Computed values

At the SevenNet-0 (machine-learned potential) level, Al₂TiLaO₆ (P4/mmm) (remark: without LO-TO splitting) shows a highest-frequency Γ mode without LO–TO splitting of 952 cm^-1.
According to r²SCAN, wurtzite InP (P63mc) has a mean atomic volume of 25.7 Å³/atom. Experiment gives InP (F-43m) a volume of 25.27 Å³/atom (diffraction).
According to DFT-LDA, Ga₃ScCu₄O₈ (P3̄m1) has an electron effective mass m* of 0.50 m_e.
At the GGA-PBEsol level, Pt2SiGe (Pmc21) shows a mass density of 13.11 g/cc, an avg. NN distance rNN of 2.435 angstrom, a lattice constant a of 3.665 angstrom, a lattice constant b of 5.999 angstrom, a c of 5.658 angstrom and an average of the 10 shortest interatomic distances from the Pt site of 2.702 angstrom.
According to r²SCAN, AlWN2 (P-6m2) has a mean atomic volume of 9.6 Å³/atom.
According to PET-MAD-S 1.6+D3(BJ) (machine-learned potential), TaBiCs₄Cl₁₂ (R3̄m) ((0001) biaxial strain, ε = -0.5%) has a mean atomic volume of 31.2 Å³/atom.
According to PET-MAD-S 1.6 (machine-learned potential), SnPb₄S₃Te₂ (I4mm) (+2% [110] uniaxial strain) has an E_strained − E_unstrained of 3.591 meV atom⁻¹ and an applied uniaxial stress (σ > 0 for tension) of 1.894 GPa.
According to GGA-PBEsol, CdPbCs₂Br₆ (P4/mmm) has an electron effective mass m* of 0.31 m_e.
According to GGA-PBE, GaAg₂ (P6̄2m) ((0001) biaxial strain, ε = +0.5%) has a lattice constant a of 7.844 angstrom, a c of 2.937 angstrom, a mass density of 9.085 g/cc, an avg. NN distance rNN of 2.773 angstrom, a minimum first-shell coordination distance d_min of Ga of 2.731 angstrom and a longest Ga bond length in the first coordination shell of 2.937 angstrom.
At the PET-OMAD-S (machine-learned potential) level, AuNb₃ (Pm3̄n) shows a mean atomic volume of 17.3 Å³/atom. Experiment gives AuNb3 (Pm-3n) a volume of 17.66 Å³/atom (diffraction).
At the PBE+D3(BJ) level, LaSbN₂Br₂ (Pmm2) shows a formation energy per atom of -0.65 eV/atom.
At the DFT-LDA level, In₂NAs (R3m) shows a mean atomic volume of 20.9 Å³/atom.
According to GGA-PBE, ScTaO₄ (scandium tantalate) (Cmc2₁) (-1.2% [100] uniaxial strain) has an E_strained − E_unstrained of 0.964 meV atom⁻¹ and an applied uniaxial stress (σ > 0 for tension) of -1.768 GPa.
According to DFT-LDA, ordered W₀.₅Mo₀.₅S₂ (R3m) (+2.4% biaxial (0001) strain at constant perpendicular cell length) has an electron effective mass m* of 0.60 m_e.
At the GGA-PBE level, cubic barium zirconate shows a calculated Eg (direct) of 3.453 eV. As measured, BaZrO3 (Pm-3m) has a smallest direct gap of 4.86 eV (cubic perovskite, UV-visible transmittance).
At the PET-OMat-S (machine-learned potential) level, Al₂Zn₂K (I4/mmm) (remark: doubtful: it relaxed to a cell whose proportions differ from the given one's by over 8%) shows a formation energy per atom of 0.10 eV/atom.
At the DFT-LDA level, MoSeTe (P6̄m2) shows a B0 of 50 GPa.
At the PET-OMat-S (machine-learned potential) level, FeRu₂LaO₆ (R3) (remark: without LO-TO splitting) shows a highest-frequency Γ mode without LO–TO splitting of 564 cm^-1.
At the GGA-PBEsol level, NiO (nickel oxide) (Fm3̄m) (remark: not the ground state) shows a B0 of 188 GPa. Measurements on NiO (Fm-3m) find a bulk modulus of 199 GPa (powder, high-pressure X-ray diffraction).
At the GGA-PBEsol level, VGaS₄ (Cmmm) shows a formation energy per atom of -0.52 eV/atom.
According to GGA-PBE, ordered In₀.₂₅Sc₀.₃₇₅Al₀.₃₇₅N (Pm) has a mass density of 4.356 g/cc, an avg. NN distance rNN of 1.990 angstrom, a lattice constant a of 5.993 angstrom, a lattice constant b of 3.379 angstrom, a c of 10.49 angstrom and a β (conventional cell) of 90.25 degrees.
At the GGA-PBEsol level, Au₂La (Imma) shows a mean atomic volume of 22.9 Å³/atom.
At the PBE+U level, Nb₅GdK₂O₁₅ (Cmmm) shows a magnetic moment of 0.30 μB per atom.
According to PBE+D3(BJ), InS (indium monosulfide) (P6₃mc) has an orientationally averaged effective hole mass (harmonic average) of 0.250 m_e.